MgRu$_{2}$B$_{2}$ (P4/mbm, #127) by r2SCAN meta-GGA => volume 10.6 Å³ per atom
Rb2Ca2SbBi (P4mm), +3% uniaxial strain along [100] by r2SCAN meta-GGA => volume 42.8 Å³ per atom
Fr$_{6}$Se$_{2}$IBr (P$\bar{6}$m2, #187) by PET-MAD-S 1.6 (machine-learned potential) => volume 59.6 Å³ per atom
HfOS (P4/nmm, #129) by SevenNet-0 (machine-learned potential) => volume 13.6 Å³ per atom
K$_{2}$BaSnI$_{6}$ (R3, #146), -0.8% [11$\bar{2}$0] uniaxial strain by MACE-MPA-0 (machine-learned potential) => volume 50.5 Å³ per atom
MgZr$_{3}$Zn$_{2}$NiAl$_{2}$ (Amm2, #38) by r2SCAN meta-GGA => volume 17.3 Å³ per atom
CsKCd$_{2}$AsP (C2/m, #12) by HISS => volume 31.3 Å³ per atom
AuHg2AlS4 (I-42m) by DFT (PBEsol) => volume 22.8 Å³ per atom
MgCdO$_{2}$ (R3m, #160) by r2SCAN meta-GGA => volume 14.0 Å³ per atom
YRuCu (Imma, #74), (001) biaxial strain, ε = -1% by r2SCAN meta-GGA => volume 16.8 Å³ per atom
Pt$_{3}$Cu$_{2}$ (R$\bar{3}$m, #166), at p = 16 GPa by r2SCAN+D3(BJ) => volume 13.0 Å³ per atom
KRhO2 (P-3m1) by r2SCAN+D3(BJ)-ATM => volume 12.7 Å³ per atom
L12 TiAl3 (Pm-3m), +0.5% uniaxial strain along [110] by r2SCAN meta-GGA => volume 15.5 Å³ per atom
Cd$_{3}$ZnSTe$_{3}$ (R3m, #160), (11$\bar{2}$0) biaxial strain, ε = +3% by r2SCAN+D3(BJ) => volume 31.5 Å³ per atom
NaBeAs (P4/nmm) by DFT (PBEsol) => volume 17.1 Å³ per atom; vs measured: NaBeAs (P63/mmc): volume = 18.85 Å³/atom (diffraction)
TiRhCuAl (F$\bar{4}$3m, #216) by r2SCAN meta-GGA => volume 13.8 Å³ per atom
B2 NiMn (Pm-3m), -0.8% uniaxial strain along [110] by r2SCAN-L => volume 12.4 Å³ per atom; vs measured: unstrained NiMn (Pm-3m): volume = 13.23 Å³/atom (diffraction)
Na$_{3}$TeO$_{3}$F$_{3}$ (R3, #146), at p = 6 GPa by HSE06 hybrid DFT => volume 12.3 Å³ per atom
TiPt$_{2}$Se$_{3}$Te$_{3}$ (P3m1, #156) by rVV10 => volume 24.7 Å³ per atom
CsYRuH$_{6}$ (F$\bar{4}$3m, #216) by MACE-MPA-0 (machine-learned potential) => volume 12.4 Å³ per atom
InAl$_{2}$NSb$_{2}$ (Imm2, #44) by DFT (PBEsol) => volume 23.1 Å³ per atom
CaCu2Te2 (P-3m1) by DFT-LDA => volume 22.1 Å³ per atom
Pt$_{3}$Al (Pm$\bar{3}$m, #221), -2.25% [111] uniaxial strain by DFT (PBEsol) => volume 14.4 Å³ per atom
MgCuP (P4/nmm, #129) by r2SCAN meta-GGA => volume 14.9 Å³ per atom